cassiterite (tin dioxide) was studied in DFT-HSE06, where its computed minimum direct energy gap equals 2.93 eV, its crystallographic density Dx equals 6.94 g/cc and its energy above the convex hull of competing phases equals -458 meV/atom. Experiment gives it a band gap of 3.5 eV (n-type electrode) and a density of 7 g/cm³ (tetragonal).
rhombohedral Li₂Mg₃Si₂ [R3m] was studied in DFT-HSE06, where its computed minimum direct energy gap equals 1.16 eV.
Within HSE06+D3, orthorhombic Y₂HfO₅ [Cmcm] is found to have a computed minimum direct energy gap of 5.99 eV, a crystallographic density Dx of 5.98 g/cc and an energy above the convex hull of competing phases of 71 meV/atom.
baddeleyite-type hafnium oxide was studied in DFT-HSE06, where its computed minimum direct energy gap equals 5.77 eV and its computed band gap including spin-orbit coupling equals 5.69 eV. Measurements on HfO2 (P21/c) find a smallest direct gap of 5.61 eV (monoclinic, powder, 300 K, diffuse reflectance) and a band gap of 5.8 eV (monoclinic).
Within DFT-HSE06, orthorhombic CaSi₂O₅ [Pbam] is found to have a computed minimum direct energy gap of 7.32 eV, a crystallographic density Dx of 3.84 g/cc and an energy above the convex hull of competing phases of 165 meV/atom.
Within DFT-HSE06, MgZn2Te3 [Cc] is found to have a computed minimum direct energy gap of 2.48 eV, a crystallographic density Dx of 4.87 g/cc and an energy above the convex hull of competing phases of 11 meV/atom.
InGa3Te4 [P63mc] was studied in DFT-HSE06, where its computed minimum direct energy gap equals 1.31 eV.
cubic PtSnS [P2₁3] was studied in DFT-HSE06, where its computed minimum direct energy gap equals 1.47 eV and its computed band gap including spin-orbit coupling equals 1.11 eV.